Zr₃NbC₂Ge₂ (space group Cmm2, No. 35) / SevenNet-0 (machine-learned potential) / lowest ω_opt(Γ) (< 0 if imaginary) -50.31 cm⁻¹
isoferroplatinum (FePt₃) / PW91 (remark: not the ground state) / atomic volume 15.0 Å3/atom; vs measured: volume = 14.42 Å³/atom (diffraction)
Pb2Si3C2Ge3 (space group R3m) / LDA (remark: doubtful: it includes the strain energy of another functional's geometry) / E_form 0.53 eV/atom
NaMnAs (space group P4/nmm), +2.4% biaxial strain in the (110) plane, other dimensions held / LDA / largest atomic spin magnetic moment 3.753 Bohr magnetons / elastic strain energy 6.700 meV atom⁻¹ / average in-plane stress (tensile positive) 2.300 GPa; vs measured: unstrained NaMnAs (P4/nmm): ordered moment = 4.01 μB (powder, for Mn, 14 K, neutron diffraction)
SnAu₄Sb (space group R3, No. 146) / PBE / density of electronic states g(E) within roughly 0.2 eV on either side of the Fermi level 0.386 states/eV per atom
GeSi₂ (space group P3̄m1, No. 164), +3.6% (0001) biaxial strain / PBE / atomic volume 22.8 Å3/atom
Mo₃Nb (space group P2/m, No. 10) / PBEsol / atomic volume 15.8 Å3/atom
VNCl (space group Cmmm, No. 65), under 6 GPa / LAK / calculated VBM–CBM gap 0.00 eV
TeMoO₆ (space group P4/mmm, No. 123), under 4.5 GPa / r2SCAN / calculated density 5.043 g/cm^3 / average nearest-neighbor distance ⟨dNN⟩ 1.872 Å / mean distance between the tellurium site and the 6 closest atoms 1.872 Å
Hf₂BiKO₆ (space group Pmm2, No. 25) / PBEsol (remark: doubtful) / hole conductivity effective mass (directional harmonic mean) 1.681 m_e
Pb₂SSe (space group P3m1, No. 156), using the Hg₂SSe cell parameters / HSE06 / calculated minimum direct band gap 1.476 eV; vs measured: unstrained PbS0.5Se0.5 (alloy, Fm-3m): band gap = 0.33 eV (300 K)
YLaS₃ (space group P3m1, No. 156) / PBE / atomic volume 25.2 Å3/atom
CoFe₂Mn (space group P6̄m2, No. 187) / PBE (remark: doubtful) / atomic volume 10.6 Å3/atom
TeSe₂ (space group P4₃2₁2, No. 96) / PBE / electron effective mass m* 0.23 m_e
BiK₃SbCl₉ (space group P3m1, No. 156) / PET-MAD-S 1.6 (machine-learned potential) / E_form -1.60 eV/atom
TaMoN2 (space group P-3m1), +1.6% biaxial strain in the (10-10) plane / BLYP / atomic volume 11.2 Å3/atom
Zn₂SeTe (space group R3m, No. 160), +1% uniaxial strain parallel to [0001] / HSE06@PBE / calculated minimum direct band gap 1.330 eV; vs measured: unstrained ZnSe0.5Te0.5 (alloy, F-43m): band gap = 2.12 eV
Pt₂FeCr (space group Pmmm, No. 47) / PBE / magnetization M 0.00 μB per atom
ferroelectric NaNO₂, -3.6% (100) biaxial strain / PBE0@PBE / calculated VBM–CBM gap 5.22 eV; vs measured: unstrained NaNO2 (Imm2): optical gap = 3.14 eV (293 K)
Cs₂SiF₆ (space group Fm3̄m, No. 225) / r2SCAN (remark: without LO-TO splitting) / highest optical phonon frequency at Γ 719 cm⁻¹; vs measured: highest zone-centre phonon = 723 cm⁻¹ (powder, infrared absorption in Nujol mull)
GaAl₃Te₄ (space group I422, No. 97), under 3 GPa / PBEsol / unit-cell edge length a 7.747 Å / unit-cell edge length c 6.488 Å / calculated density 5.638 g/cm^3 / average nearest-neighbor distance ⟨dNN⟩ 2.783 Å
SnSSe, two-dimensional (2D) nanosheet / HSE06 (remark: doubtful) / ionization potential 6.63 eV
Tl₂Zr₃Mg₃ (space group Amm2, No. 38) / MACE-MPA-0 (machine-learned potential) / lowest ω_opt(Γ) (< 0 if imaginary) 55.23 cm⁻¹
Mo₃TaC₄ (space group Pm3̄m, No. 221) / r2SCAN (remark: doubtful) / density of electronic states g(E) within roughly 0.2 eV on either side of the Fermi level 0.549 states/eV per atom / elastic stiffness c11 683.5 GPa